We ran LDA on orthorhombic HfSnO4(1 0 0) surface (Cmmm) (6.8 Å film) (remark: doubtful: it includes the strain energy of another functional's geometry) and found that its surface formation energy is 1.11 J/m^2.
We ran r²SCAN+rVV10 on Sb at the Ge position (site 1 of 4) in orthorhombic PbSi4CGe4 (Imm2) (25% Sb) (remark: doubtful) and found that its mean density of states in a window of roughly ±0.4 eV centred on E_F is 0.199 states/eV per atom.
When a neutral O vacancy (site 3 of 6) in CdMnTi2O6 (Pc) (40-atom cell, from the pure elements) is calculated with GGA-PBEsol (remark: not the ground state), the energy of formation is 4.96 eV.
We ran SevenNet-l3i5 (machine-learned potential) on Se at the Te position (site 3 of 4) in monoclinic MoWTe4 (P2_1/m) (1 in 16) (remark: doubtful: it includes the strain energy of another functional's geometry) and found that its substitutional energy is -0.62 eV.
We ran PET-OMat-S (machine-learned potential) on rhombohedral AlBNSb(11-20) surface (R3m) (8.5 Å film) and found that its surface formation energy is 0.36 J/m^2.
When an atomically thin sheet of Ge3H (with Br for the outermost H) is calculated with GGA-PBEsol, the electron affinity (EA) is 5.20 eV.
When the (001) surface of α-MoSi2 (I4/mmm) (11.8 Å film) is calculated with LDA (remark: doubtful: it includes the strain energy of another functional's geometry), the surface formation energy is 2.62 J/m^2.
When an atomically thin sheet of rhombohedral GeSe (5 layers) is calculated with rSCAN (remark: doubtful), the vacuum work function is 5.29 eV. Measurements on GeSe (Pnma) find a work function of 5.27 eV (photoemission).
We ran GGA-PBEsol on a (110)-oriented slab of PdScSb (about 9 Å thick (on the ordered crystal's own axes)) and found that its electron affinity (EA) is 3.81 eV.
When tetragonal PdPtSi(1 0 0) surface (I-4m2) (8.1 Å film) is calculated with GGA-PBEsol, the vacuum work function is 5.07 eV.
When a neutral vanadium vacancy in monoclinic VNbO5 (Cc) (28-atom cell) is calculated with GGA-PBEsol, the average outward displacement of the defect's nearest neighbors is 0.328 Å and the maximum host-atom displacement Δr_max is 0.899 Å.
We ran r²SCAN on a neutral O vacancy (next to 2 Al and 1 Ge) in monoclinic Al4GeO8 (C2/m) (26-atom cell) and found that its average outward displacement of the defect's nearest neighbors is -0.036 Å and its maximum host-atom displacement Δr_max is 0.266 Å.
We ran GGA-PBEsol on a neutral Pb antisite on the Ge site in rhombohedral PbGeO3 (R-3c) (40-atom cell, from the pure elements) and found that its energy of formation is 3.37 eV.
When a (11-20)-oriented slab of RbCsI2 (about 11 Å thick ({110} on the underlying cubic axes)) is calculated with HSE06, the calculated energy gap is 4.36 eV.
We ran r²SCAN on a neutral Al vacancy (site 4 of 4) in CuAl7 (C2/m) (24-atom cell) and found that its average outward displacement of the defect's nearest neighbors is -0.033 Å and its maximum host-atom displacement Δr_max is 0.240 Å.
When a neutral Hf vacancy in Hf2S (P63/mmc) (24-atom cell) is calculated with WC (remark: doubtful), the mean density of states in a window of roughly ±0.4 eV centred on E_F is 0.516 states/eV per atom.